Calculated properties

## GaAlNAs (P3m1), (112̄0)-oriented surface, film 7.2 angstroms in thickness
DFT (PBEsol) results
CBM depth below vacuum: 4.60 eV

## Ga₅AlSb₆ (gallium aluminum antimonide) (P3m1), Si-for-Ga substitution (Si_Ga) (site 4 of 5), 1-in-15 replacement
r2SCAN meta-GGA results
computed gap between the highest occupied and lowest unoccupied levels: 0.000 eV

## rock salt scandium mononitride (Fm3̄m)
DFT (PBE) results
remark: doubtful
a: 4.511 angstrom
mean nearest-neighbour (NN) spacing: 2.256 angstrom
experiment: a = 4.502 Å (rocksalt)

## r-BN (R3m), sheet, 2 layers
optB86b-vdW results
remark: doubtful
CBM depth below vacuum: 1.58 eV
experiment: BN (cubic, F-43m): electron affinity = -0.3 eV

## In₂GaAlN₄ (indium gallium aluminum nitride) (P3m1)
PBE+D3 results
computed maximum gap around the Fermi energy: 0.291 eV
computed gap between the highest occupied and lowest unoccupied levels: 0.291 eV

## Na₃WMo₂O₆ (sodium tungsten molybdenum oxide) (C2/m), (100)-oriented surface, film 5.1 angstroms in thickness
r2SCAN+D3(BJ)-ATM results
remark: doubtful: it includes the strain energy of another functional's geometry
γ_surf: 2.01 J/m2

## AgPdAl₂ intermetallic (Fm3̄m), (110)-oriented surface, film 11.1 angstroms in thickness
DFT (PBE) results
electronic DOS in a window of about ±0.2 eV centered on the Fermi energy: 0.283 states/eV per atom

## CsBSe₃ (P2₁/c)
DFT (PBEsol) results
a: 7.496 angstrom
unit-cell parameter b: 12.65 angstrom
c: 6.156 angstrom
density: 4.502 g/cm³
mean nearest-neighbour (NN) spacing: 2.356 angstrom
conventional unit cell angle β: 105.8 deg
experiment: a = 7.57, b = 12.791, c = 6.171 Å (X-ray diffraction, on the paper's own axes)

## chalcopyrite-type CuPN₂, (110)-oriented surface, film 7.7 angstroms in thickness
DFT-LDA results
γ_surf: 1.97 J/m2

## CsCl-type CoGa, Ru-for-Ga substitution (Ru_Ga), 1-in-16 replacement
r2SCAN+rVV10 results
remark: doubtful: it includes the strain energy of another functional's geometry
energy of substitution: 0.21 eV

## Sn₂GeSi₃N₈ (Pm), neutral N vacancy (V_N) (site 8 of 8), vs. pure elements, 28 atoms/cell
MACE-MPA-0 (machine-learned potential) results
formation energy: 4.20 eV

## copper silver sulfide (Cmcm), (010)-oriented surface, film 6.8 angstroms in thickness
PBE+D3(BJ) results
ionisation energy: 4.97 eV

## Zr2Co2PSb (R3m), (11-20) surface, 4.2 Å film
DFT (PBE) results
ionisation energy: 3.55 eV

## PtBiSb (platinum bismuth antimonide) (R3), In-for-Bi substitution (In_Bi) (site 1 of 2), doped with 25% indium
r2SCAN+rVV10 results
electronic DOS in a window of about ±0.4 eV centered on the Fermi energy: 0.416 states/eV per atom

## antimonyl bromide (P4/nmm)
HSE06 hybrid DFT results
computed energy gap: 2.30 eV

## Bi₂TeSe (R3̄m)
PET-OMat-S (machine-learned potential) results
remark: without LO-TO splitting
highest Γ-point phonon frequency: 123 cm⁻¹

## Hf₄ZrC₅ (hafnium zirconium carbide) (C2/m), (100)-oriented surface, film 18.9 angstroms in thickness
DFT (PBE) results
WF: 3.90 eV

## antiperovskite Sr₃PbO (Pm3̄m)
MACE-MPA-0 (machine-learned potential) results
cell volume per atom: 28.0 Å3/atom
experiment: volume = 27.32 Å³/atom (diffraction)

## PdPt₇Ge₄Si₄ (Cm)
DFT (PBEsol) results
remark: doubtful: it includes the strain energy of another functional's geometry
formation energy from the elements: -0.62 eV atom⁻¹

## Mg2AsH (P4/mmm), Ge substituting for As, 1 in 8
PET-MAD-S 1.6 (machine-learned potential) results
energy of substitution: 1.69 eV

## HfTiNbN₃ (hafnium titanium niobium nitride) (I4mm), (110)-oriented surface, film 6.6 angstroms in thickness
RPBE results
electronic DOS in a window of about ±0.2 eV centered on the Fermi energy: 0.422 states/eV per atom

## InGaAs₂ (indium gallium arsenide) (P3m1), (112̄0)-oriented surface, film 4.1 angstroms in thickness
r2SCAN meta-GGA results
mean nearest-neighbour (NN) spacing: 2.446 angstrom
film thickness t from the outermost nuclear positions: 2.772 angstrom
shortest nearest-neighbor distance: 2.397 angstrom

## Mo₃CP₂ (R32), (101̄0)-oriented surface, film 4.7 angstroms in thickness
r2SCAN meta-GGA results
remark: doubtful: it includes the strain energy of another functional's geometry
γ_surf: 2.24 J/m2

## PbSnSTe (R3m)
HSE06 hybrid DFT results
computed energy gap: 0.35 eV